Calculated properties

Nd2CuO4 (space group I4/mmm), at 3 GPa; r2SCAN-L; density of states within about 0.2 eV of the Fermi level 1.222 states/eV per atom; spin polarisation near the Fermi level 93.43 %; largest spin moment on one atom 2.726 μB [measured: Nd2CuO4 (I4/mmm) at ambient pressure: ordered moment 1.3 μB (for Nd, 0.4 K, neutron diffraction)]
cubic CH4 (space group No. 217); mBJ; calculated band gap 12.31 eV